First-principles data

[PET-OMat-S (machine-learned potential)] In5GaP6 (P31m, trigonal): bulk modulus = 60 GPa
[PET-MAD-S 1.6 (machine-learned potential)] CSi3 (P3m1): bulk modulus = 114 GPa
[PBE+D3(BJ)] In4TeSe2S (P3m1, trigonal): bulk modulus = 25 GPa
[PET-MAD-S 1.6 (machine-learned potential)] cristobalite-like boron orthophosphate: bulk modulus = 58 GPa; vs expt.: bulk modulus = 56 GPa (powder, high-pressure X-ray diffraction)
[vdW-DF-cx] BaAlSiH (P3m1, trigonal): bulk modulus = 51 GPa
[GFN1-xTB (tight binding)] Ga3P2As (P3m1, trigonal), at the lattice parameters of In3P2As: bulk modulus = 28 GPa
[PET-OMat-S (machine-learned potential)] AgCuAl3 (P3m1, trigonal): bulk modulus = 89 GPa
[DFT (PBEsol)] CsAu3Se2 (P-3m1, trigonal): bulk modulus = 13 GPa
[PBE+D3(BJ)] hexagonal indium mononitride: bulk modulus = 127 GPa; vs expt.: bulk modulus = 126 GPa (wurtzite)
[PW91] antifluorite Na2Se (Fm-3m): bulk modulus = 24 GPa
[SevenNet-0 (machine-learned potential)] KRhIn (F-43m, cubic): bulk modulus = 42 GPa
[DFT (PBE)] hexagonal close-packed zinc metal: bulk modulus = 132 GPa; vs expt.: bulk modulus = 60 GPa